First-principles data

FeCoPtAu5 in Pmm2 was studied in r2SCAN meta-GGA, where its atomic volume equals 16.0 A^3/atom.
Zr2OsCo in R-3m was studied in PBEsol+DMFT (remark: not the ground state), where its largest long-lived d-shell local moment in the paramagnetic state equals 0.725 Bohr magnetons, its maximum short-time (τ = 0) d-shell moment equals 1.550 Bohr magnetons and its effective mass enhancement equals 2.063.
Within LAK, In2NbVO8 in P2, no. 3 (at the lattice parameters of In2TaNbO8) is found to have a theoretical bandgap energy of 2.28 eV.
Pt5S8Se2 in P-3m1, no. 164 (+3% [1-100] uniaxial strain) was studied in rev-vdW-DF2, where its strain energy Es equals 7.709 meV per atom and its uniaxial stress σ (positive in tension) equals 4.428 GPa.
InGe3O6H3 in R3m, no. 160 was studied in B3LYP, where its theoretical Eg (direct) equals 3.988 eV.
Within SevenNet-0 (machine-learned potential), BaMgCu2P2 in P-3m1, no. 164 is found to have a Hill shear modulus of 23.18 GPa, a VRH-averaged elastic modulus E of 63.45 GPa, a C11 of 130.6 GPa, a C12 of 70.53 GPa, a C13 of 64.11 GPa and a C33 of 87.85 GPa.
TaNO2F6 in C2/m (at 1 GPa) was studied in DFT-LDA, where its theoretical bandgap energy equals 3.80 eV.
Ag2ZnSnSe2Te2 in C2, no. 5 was studied in r2SCAN meta-GGA, where its formation energy equals -0.33 eV per atom.
NiCu2Al3 in P4/mmm, no. 123 was studied in LAK, where its DOS within ~0.2 eV of EF equals 0.188 states/eV per atom.
Sn5Se2Te3 in Immm (on the lattice of Pb5Se2Te3) was studied in HSE06 hybrid DFT, where its theoretical Eg (direct) equals 0.244 eV.
Rh5RuAl6 in Cmmm, no. 65 was studied in SevenNet-l3i5 (machine-learned potential), where its bulk modulus K equals 201 GPa.
Experimentally, La2NiO4 (P42/ncm) has an ordered moment of 1.7 μB (for Ni, roughly). Within r2SCAN meta-GGA, HTT La2NiO4 (remark: not the ground state) is found to have a DOS within ~0.2 eV of EF of 0.035 states/eV per atom, a spin polarization P close to the Fermi level of 39.32 % and a maximum site-projected spin moment of 1.659 Bohr magnetons.
Within GGA-PBEsol, Ti2RuCoSb2 in R3m (on the lattice of Ti2FeCoSb2) is found to have a DOS within ~0.2 eV of EF of 0.915 states/eV per atom.
Within r2SCAN meta-GGA, HgAlSbSe in R3m, no. 160 (remark: without LO-TO splitting) is found to have a highest Γ-point phonon frequency of 352 cm-1.
lithium potassium molybdate in I-4, no. 82 was studied in HSE06 hybrid DFT, where its theoretical bandgap energy equals 6.25 eV.
Sc2TaC2 in C2/c, no. 15 (-2% biaxial strain parallel to (001)) was studied in HSE06 hybrid DFT, where its DOS within ~0.2 eV of EF equals 0.250 states/eV per atom, its strain energy Es equals 13.25 meV per atom and its direction-averaged in-plane stress σip (positive for tension) equals -7.624 GPa.
Within r²SCAN+rVV10, KLaHf2O6 in Amm2, no. 38 is found to have an electron effective mass of 0.65 m_e.
Ag2UF6 in P-62m was studied in GAM, where its atomic volume equals 14.9 A^3/atom.
Within MACE-MPA-0 (machine-learned potential), Ag2YAsO4 in P2/m is found to have a lowest zone-centre optic mode frequency (negative when imaginary) of -274.2 cm-1.
Mg2PbZnTe4 in Pm, no. 6 was studied in r2SCAN meta-GGA, where its atomic volume equals 34.1 A^3/atom.
Experiment gives unstrained CuGeO3 (orthorhombic chain germanate, Pmma) a band gap of 3.5 eV (optical absorption). Within rev-vdW-DF2, orthorhombic copper germanate in Pmma, no. 51 (+3% [001]/[100] shear strain) is found to have a theoretical bandgap energy of 0.00 eV.
Hf2NbGe2 in P4/mbm, no. 127 was studied in r2SCAN meta-GGA, where its formation energy equals -0.75 eV per atom.
Within PBEsol+D3, Ga3PAs2 in P-3m1, no. 164 is found to have a formation energy of -0.09 eV per atom.
MgSnAs2O8 in C2/m, no. 12 was studied in DD-PBE0, where its theoretical bandgap energy equals 4.86 eV.
Within GGA-PBEsol, Zr3CuN in Cmcm, no. 63 is found to have a lowest zone-centre optic mode frequency (negative when imaginary) of 90.85 cm-1.
CrAu5 in Cmmm was studied in GGA-PBEsol, where its theoretical bandgap energy equals 0.00 eV.
AuGaF5 in P4/n, no. 85 was studied in HSE06+D3(BJ) (remark: doubtful: a missing or small moment may come from starting with too little spin, or none), where its theoretical bandgap energy equals 0.00 eV.
Within HSE06 hybrid DFT, Sr2Sc2O5 in P4/mmm, no. 123 (-0.75% biaxial strain parallel to (100)) is found to have an atomic volume of 14.3 A^3/atom.
Experimentally, Sr2YRuO6 (P21/c) has an ordered moment of 1.96 μB (powder, for Ru, neutron diffraction). strontium yttrium ruthenate in C2/m, no. 12 was studied in GGA-PBEsol, where its maximum site-projected spin moment equals 1.934 Bohr magnetons.
Within PET-MAD-S 1.6+D3(BJ) (machine-learned potential), MgCd2Zn3S6 in P3m1 (P3m1 order with 7% unlike pairs) is found to have an atomic volume of 21.6 A^3/atom.
Within rev-vdW-DF2, Cr2PdTe6 in P-31m, no. 162 (+0.5% [11-20] uniaxial strain) is found to have a lattice parameter a of 6.725 Å, a cell parameter along the c axis of 5.779 Å, a density ρ of 7.133 g/cm3, a mean nearest-neighbor separation of 2.686 Å, a distance from chromium to the closest atom in its first coordination shell of 2.679 Å and a maximum first-shell Cr–neighbour separation r_max of 2.682 Å.
Within PBEsol+DMFT, CoPd2 in Pnma, no. 62 is found to have a largest long-lived d-shell local moment in the paramagnetic state of 1.855 Bohr magnetons and a maximum short-time (τ = 0) d-shell moment of 1.981 Bohr magnetons.